| compound | symmetry | system | theory | remark | result | observed |
|---|---|---|---|---|---|---|
| monoclinic Hf2ScZn9 | C2/m | (100) surface plane, 12.5 Å thick | r2SCAN+SOC | - | density of states N(E) averaged over approximately E_F ± 0.2 eV 0.579 states/eV per atom | - |
| monoclinic AgCoCu | P2/m | - | PBEsol+DMFT | - | largest paramagnetic-state d-shell local moment at long times 1.397 μ_B; max. d-shell μ_inst 1.786 μ_B; mass enhancement factor 4.039 | - |
| trigonal Pt2Rh7 | P-31m | (0001) surface plane, 6.6 Å thick | r2SCAN meta-GGA | - | density of states N(E) averaged over approximately E_F ± 0.2 eV 1.792 states/eV per atom | - |
| wurtzite CdTe | P63mc | Sn substituting for Cd, 1 in 18 | DD-RSH-CAM | - | computed largest spacing between adjacent energy levels near the Fermi level 1.292 eV; computed E_LUMO − E_HOMO 1.292 eV | CdTe (P63mc): band gap = 1.47 eV (film, UV-Vis absorption) |
| tetragonal BIn2P3 | I-4m2 | - | mTASK | - | directionally averaged hole effective mass (harmonic mean) 0.222 m_0 | - |
| monoclinic Al4CaMg8 | C2/m | neutral calcium-on-aluminum antisite defect (CaAl), relative to the pure elements, supercell of 26 atoms | DFT-LDA | doubtful: it includes the strain energy of another functional's geometry | E_f 0.51 eV | - |
| Mg2ZrSnO6 | R3 | neutral Mg vacancy (site 1 of 2), 40-atom cell | LAK | - | cell spin magnetic moment 2 μ_B; maximum atom-resolved spin moment 0.274 μ_B | - |
| Bi2Te3 | - | neutral tellurium vacancy (VTe) (site 3 of 3) in a sheet, Bi-rich environment, 30 atoms per supercell | HSE06 hybrid DFT | doubtful: it includes the strain energy of another functional's geometry | E_f 1.09 eV | - |
| MgYAg6 | C2/m | - | r2SCAN meta-GGA | - | length of lattice vector a 9.391 Å; b-axis lattice constant 4.234 Å; length of lattice vector c 8.450 Å | - |
| Cs4Cl3Br | I4/mmm | - | MACE-MPA-0 (machine-learned potential) | - | polycrystalline shear modulus in the Voigt-Reuss-Hill approximation 5.41 GPa; Hill-averaged Young's modulus 14.23 GPa; elastic modulus C11 25.85 GPa; elastic modulus C12 6.21 GPa; elastic modulus C13 6.25 GPa; elastic modulus C33 26.24 GPa | - |
| Pt2ZnSi2 | C2/m | (110) surface, 8.2 Å film | DFT (PBEsol) | - | density of states N(E) averaged over approximately E_F ± 0.2 eV 0.273 states/eV per atom | - |
| monoclinic Au8SnZn2 | C2/m | (110) surface plane, 7.7 Å thick | DFT (PBEsol) | - | ⟨d_NN⟩ 2.620 Å; distance between the top and bottom atomic planes of the slab 6.375 Å; minimum atomic pair distance r_min 2.521 Å | - |
| PdNiTe | Pnma | (010) surface, 3.7 Å film | r2SCAN meta-GGA | - | surface energy σ 0.67 J m-2 | - |
| tetragonal CuH2Ti2 | I4/mmm | (100) surface plane, 7.8 Å thick | r2SCAN meta-GGA | - | surface energy σ 1.93 J m-2 | - |
| V2Pd3Au3 | Fmmm | - | OFR2 | doubtful: it includes the strain energy of another functional's geometry | ΔH_mix relative to VPd3 (Pm-3m) and VAu3 (Pm-3m) -22.55 meV atom⁻¹ | - |
| tetragonal GeV7 | I4/mmm | - | PET-MAD-S 1.6 (machine-learned potential) | - | frequency of the lowest Γ-point optical mode (negative values denote imaginary frequencies) 137.0 cm^-1 | - |